| Formula | Symmetry | Theory | Volume per atom [A^3/atom] | experiment |
|---|---|---|---|---|
| MnSbSe₂I | C2/m | r²SCAN+rVV10 | 27.0 | volume = 27.15 Å³/atom (153 K, diffraction) |
| SnSe | P2₁3 | DFT-r2SCAN | 28.7 | SnSe (Fm-3m): volume = 27.27 Å³/atom (diffraction) |